First-principles data

At the r²SCAN level, Sn4RuSr [#140] shows a magnetic moment of 0.00 Bohr magnetons per atom.

At the PBE level, Ru2LuSi2 [#139] shows an E_f of -0.85 eV per atom.

According to PBE, L10 IrMn [#123] has a mass per unit volume of 15.33 g/cm^3, a signed distance to the hull of all other phases (positive above) of -156 meV/atom, an energy of cohesion of 5.94 eV per atom and a density of states at the Fermi level of 0.43 per eV per atom.

According to r²SCAN, UAl2 [P63/mmc] has a volume per atom of 19.5 Å³/atom.

At the PBE level, ScHoS2 [#166] (remark: 4f levels left out) shows a theoretical band-gap energy of 0.00 eV.

At the r²SCAN level, CoCaO3 [#62] shows a magnetic moment of 0.20 Bohr magnetons per atom.

When SnSrLi2S4 (I-42m) is measured, the band gap is 3.1 eV (powder, optical absorption edge). According to HSE06, changed by as much as spin-orbit coupling changes PBE's, SnSrLi2S4 [#121] (gap: HSE06, wavelength: 589, thickness: 500) has a theoretical band gap including spin-orbit coupling of 3.65 eV.

At the PBEsol level, AuRbBr4 [#14] shows a magnetic moment of 0.00 Bohr magnetons per atom.

At the r²SCAN+U level, Ni2LiF6 [#146] shows a mass per unit volume of 4.13 g/cm^3, a signed distance to the hull of all other phases (positive above) of 46 meV/atom and a density of states at the Fermi level of 0.17 per eV per atom.

At the PBE level, K2MgTe2 [Ibam] shows a mass per unit volume of 3.07 g/cm^3, a signed distance to the hull of all other phases (positive above) of -79 meV/atom and an energy of cohesion of 2.67 eV per atom.

According to HSE06, Cs2AgYI6 [Fm-3m] has a theoretical min. direct gap of 3.69 eV.

At the HSE06 level, Y2Te3 [#164] shows a theoretical min. direct gap of 2.47 eV.

According to r²SCAN+U, Co3K3GeO8 [#81] has a volume per atom of 15.9 Å³/atom.

In experiments on ZrPbS3 (Pnma), the volume is 23.63 Å³/atom (diffraction). At the r²SCAN level, ZrPbS3 [#62] shows a volume per atom of 23.5 Å³/atom.

At the r²SCAN+rVV10 level, VMgI4 [#166] (remark: the magnetic order is undecided) shows a maximum local magnetic moment of 2.70 μB, a μ_0M_s of 0.18 T and an energy advantage of parallel spin alignment over the best alternative arrangement of 0.0 meV per magnetic atom.

At the PBE level, AlAgSc2 [#225] shows a volume per atom of 20.2 Å³/atom.